DFT results

Task: estimate the HSE06@PBE result for indium aluminum antimonide (In₂AlSb₃) in P3m1.
Answer: computed band gap 0.87 eV

Task: estimate the r2SCAN result for indium aluminum phosphide (In₂Al₃P₅) in Imm2.
Answer: computed band gap 1.58 eV

Experiment gives Ba (Im-3m) a band gap of 0 eV (a metal, no gap).
Task: estimate the PBE+D4 result for Ba in Im-3m.
Answer: computed band gap 0.00 eV

When GeS (Pnma) is measured, the band gap is 1.6 eV (nanostructure, 60 layers, absorption edge).
Task: estimate the HSE06 result for a 2D sheet of orthorhombic germanium monosulfide (2 layers thick).
Answer: computed band gap 2.14 eV

As measured, HGaO2 (α, orthorhombic, Pnma) has an optical gap of 5.27 eV (direct allowed, sol-gel film on quartz annealed at 300 C, UV-VIS absorption).
Task: estimate the LDA result for the (010) facet of tsumgallite (HGaO₂) (7.4 Å thick).
Answer: computed band gap 2.47 eV

Task: estimate the PBE+rVV10L result for the (010) facet of HZO (HfZrO₄) in Pc (10.1 Å thick).
Answer: computed band gap 3.43 eV

Q: What does HSE06@PBE give for indium aluminum antimonide (InAlSb₂) in R3m?
A: The computed band gap is 0.78 eV.

Q: What does LDA give for the (100) facet of Hf₄CN₂ in I4/mmm (8.9 Å thick)?
A: The computed band gap is 0.00 eV.

Task: estimate the r2SCAN result for a (100) film of NiGe (about 8 Å thick, with Si for the outermost Ge).
Answer: computed band gap 0.00 eV

Measurements on bulk CdS (P63mc) find a band gap of 2.42 eV.
Task: estimate the PBE0@PBE result for the (11-20) facet of wurtzite cadmium sulfide in P6₃mc (4.2 Å thick).
Answer: computed band gap 3.98 eV

Task: estimate the HSE06 result for Ca4P2O in I4/mmm.
Answer: computed band gap 2.03 eV

Q: What does HSE06@PBE give for NbTaLiNaO₆ in R3?
A: The computed band gap is 5.09 eV.